DFT results

According to DFT (PBEsol), B1 zirconium monocarbide has an average DOS within approximately ±0.4 eV of the Fermi level of 0.159 states/eV per atom, a shear modulus (VRH average) of 170.8 GPa, a Young's modulus E in the Hill approximation of 413.4 GPa, an elastic modulus C11 of 497.5 GPa, an elastic modulus C12 of 107.4 GPa and an elastic modulus C44 of 156.3 GPa. In the lab, it shows a shear modulus of 166 GPa (polycrystal, 298 K), a Young's modulus of 407 GPa (single crystal), a C11 of 472 GPa (rock salt, single crystal), a C12 of 98.7 GPa (cubic, single crystal, 298 K) and a C44 of 160 GPa (roughly, at room temperature, from phonon dispersion curves).
According to rev-vdW-DF2, the C3Nb2Ta(010) surface (Immm) (8.9 Å film) has an average DOS within approximately ±0.2 eV of the Fermi level of 0.373 states/eV per atom.
At the DFT (PBE) level, substitutional Bi on the Mg site (site 2 of 2) in CdMg2S6Zn3 (P3m1) (1 in 6) shows a theoretical width of the largest electronic gap close to EF of 1.173 eV and a theoretical energy gap between occupied and unoccupied states of 0.000 eV.
At the DFT-LDA level, the neutral N interstitial in CuAl2-type AgIn2 (24-atom cell, Ag-rich) (remark: doubtful: it includes the strain energy of another functional's geometry) shows a formation enthalpy of 0.96 eV.
According to DFT (PBE), a neutral Co vacancy defect in Co2Ir (Immm) (under +4.5% of biaxial strain in the (010) plane, 24-atom cell) has an average nearest-neighbor outward relaxation at the defect site of -0.021 Å and a greatest distance moved by any host atom of 0.135 Å.
According to r2SCAN meta-GGA, a neutral Au vacancy defect in AuPbY (F-43m) (24-atom cell) has an average nearest-neighbor outward relaxation at the defect site of -0.121 Å and a greatest distance moved by any host atom of 0.161 Å.
At the r2SCAN meta-GGA level, Hf5N6O3Zr (Cm) (remark: doubtful: it includes the strain energy of another functional's geometry) shows an enthalpy of mixing ΔH_mix from the Cm end members Hf2N2O and Zr2N2O of 3.126 meV atom⁻¹.
According to r2SCAN meta-GGA, the zinc-blende indium(III) antimonide(110) surface (F-43m) (14.1 Å film) has an electron affinity χ of 4.06 eV. Experiment gives the (110) surface of InSb (F-43m) an electron affinity of 4.59 eV (single crystal, (110) face, photoelectric threshold minus gap).
At the DFT-LDA level, Ca2Cl2P2Sn (Pm) shows an enthalpy of formation of -1.29 eV/atom.
At the r2SCAN meta-GGA level, substitutional Sn on the Si site in chalcopyrite magnesium silicon arsenide (1 in 8) shows a lattice parameter along the a axis of 5.933 Å, a c of 10.85 Å, an average nearest-neighbor distance at the 4-coordinate dopant site of 2.594 Å and a relative change in volume per atom of 2.116 %.
According to DFT-LDA, corundum-type indium sulphide has a compression modulus of 86 GPa. Measurements on In2S3 (I41/amd) find a bulk modulus of 57 GPa (powder, 300 K, synchrotron X-ray diffraction in a diamond anvil cell).
According to DFT (PBEsol), the CuNiTiZn(110) surface (P4mm) (4.3 Å film) (remark: doubtful: it includes the strain energy of another functional's geometry) has a γ_surf of 1.61 J/m^2.